Simulation summary

compound  space group  case  theory  remark  result  measured
NaLaNiWO6  P21/m  neutral O vacancy (site 4 of 4), 40-atom cell  PBEsol  -  maximum site-projected spin moment 1.475 μ_B  -
ordered Si0.5Sn0.5  P-3m1  phosphorus-on-silicon substitution (next to 4 Sn), 6.25% P  PBEsol+D3(BJ)  -  calculated E_gap (HOMO-LUMO) 0.000 eV  -
La2YPt4Ga3  C222  germanium-on-gallium substitution (8-fold site), 1 in 9  MACE-MPA-0 (machine-learned potential)  doubtful  substitution energy E_sub -0.15 eV  -
Zr4PtZn  C2/m  -  r2SCAN  -  density of electronic states g(E) within roughly 0.2 eV on either side of the Fermi level 0.649 states/eV per atom  -
CsCNSe  Pnma  (010) slab, 9.5 Å film  r2SCAN  -  VBM depth below vacuum 5.25 eV  -
ordered InP0.5As0.5  Pmc21  -  MACE-MPA-0+D3(BJ) (machine-learned potential)  -  mean atomic volume 27.2 A^3/atom  -
SrAuSbSe3  P21/m  neutral antimony monovacancy, 24-atom cell, from the pure elements  PBEsol  -  energy of formation 2.38 eV  -
Zn2AlTe4  P-42m  tin-on-aluminum substitution, 1 in 4  r²SCAN+SOC  -  density of electronic states g(E) within roughly 0.4 eV on either side of the Fermi level 0.453 states/eV per atom  -
BeCdSn2As4  I-42m  -  SOGGA11-X  -  calculated band gap E_g 2.04 eV  -
LaYCo2  Amm2  (010) slab, 4.0 Å film  HSE06  -  total magnetic moment per atom 0.50 Bohr magnetons per atom  -
Z-phase NbCrN  -  boron-on-nitrogen substitution, 1 in 8  HSE06  -  density of electronic states g(E) within roughly 0.4 eV on either side of the Fermi level 0.267 states/eV per atom  -
Sr3RhIn3Sn2  P31m  neutral tin monovacancy, 27-atom cell  r2SCAN  doubtful: the average over energy may be far from the value at the Fermi level itself, and can even change the other way  density of electronic states g(E) within roughly 0.4 eV on either side of the Fermi level 0.513 states/eV per atom  -
LiMoOsAl  F-43m  (110) surface, 6.4 Å film  r²SCAN+SOC  -  calculated band gap E_g 0.00 eV  -
CoC14N2H18O5  Pm  chlorine-on-oxygen substitution (site 1 of 5), 1 in 5  DSH  -  calculated E_gap (HOMO-LUMO) 3.240 eV; net μ_spin per cell 2 μ_B; maximum site-projected spin moment 2.767 μ_B  -
AgSn2As3  Cc  germanium-on-arsenic substitution (site 1 of 3), 1 in 18  HSE06  -  calculated E_gap (HOMO-LUMO) 0.000 eV  -
LiTaO3  Cmcm  -  PBEsol  -  formation enthalpy -2.60 eV/atom  LiTaO3 (rhombohedral, R3c): formation enthalpy = -1416 kJ/mol (powder, 298 K, oxide melt solution calorimetry with thermochemical cycle)
ordered TiS0.5Te1.5  Pm  bismuth-on-tellurium substitution (site 2 of 3), 1 in 12  HSE06+D3(BJ)  -  density of electronic states g(E) within roughly 0.4 eV on either side of the Fermi level 0.254 states/eV per atom  -
Ca6AuZn5  C2/m  magnesium-on-zinc substitution (next to 8 Ca), 1 in 15  PET-MAD-S 1.6 (machine-learned potential)  -  substitution energy E_sub 0.52 eV  -
Sr2CaAl9  R-3m  -  TPSS  -  density of electronic states g(E) within roughly 0.4 eV on either side of the Fermi level 0.407 states/eV per atom  -
LaY2Cu2Al7  C2/m  neutral interstitial copper, 36-atom cell  r²SCAN+D3(BJ)  -  density of electronic states g(E) within roughly 0.4 eV on either side of the Fermi level 0.351 states/eV per atom  -
MgZn2Al2  I4/mmm  silver-on-zinc substitution, 1 in 10  r2SCAN  -  substitution energy E_sub 0.15 eV  -
PtCu3  P63/mmc  (0001) surface, 4.2 Å film  LDA  doubtful: it includes the strain energy of another functional's geometry  γ_surf 1.87 J/m2  -
PtPd2Al  Fmmm  tin-on-aluminum substitution, 1 in 8  PET-OMat-S (machine-learned potential)  -  substitution energy E_sub 1.03 eV  -
Si3CGe2  Cm  neutral silicon monovacancy (site 1 of 3), 36-atom cell, from the pure elements  r2SCAN  -  energy of formation 3.65 eV  -
MgPbF6  R-3  (11-20) slab, 8.0 Å film  PBEsol  -  VBM depth below vacuum 9.30 eV  -
Au5Ag6Cu  Immm  -  r2SCAN  -  lattice parameter a 4.013 angstrom; lattice parameter b 8.328 angstrom; c-axis lattice parameter 12.16 angstrom; crystallographic density D_x 13.86 g/cm^3; average distance from each atom to its closest neighbor 2.828 angstrom; shortest interatomic distance d_min 2.776 angstrom  -
Bi3SeS3  P21/m  (010) surface, 9.6 Å film  r2SCAN  -  γ_surf 0.20 J/m2  -
MgVRuCo  F-43m  -  PBEsol+DMFT  -  maximum long-time d-shell magnetic moment in the paramagnetic phase 0.099 μ_B; largest equal-time local magnetic moment of any d shell 1.838 μ_B  -
LaFeCuAl5  C2  -  MGGAC  -  density of electronic states g(E) within roughly 0.4 eV on either side of the Fermi level 0.492 states/eV per atom  -
BaSrCrO4  P21/m  (110) surface, 8.0 Å film  HSEsol  -  VBM depth below vacuum 3.95 eV  -
ScTiO  P4/nmm  -  mBEEF  -  density of electronic states g(E) within roughly 0.4 eV on either side of the Fermi level 0.785 states/eV per atom  -
Cu3Au-type VIr3  -  (311) slab, 3.4 Å film  r2SCAN  -  average distance from each atom to its closest neighbor 2.476 angstrom; slab thickness d between the centres of the outermost atoms 2.127 angstrom; shortest interatomic distance d_min 2.408 angstrom  -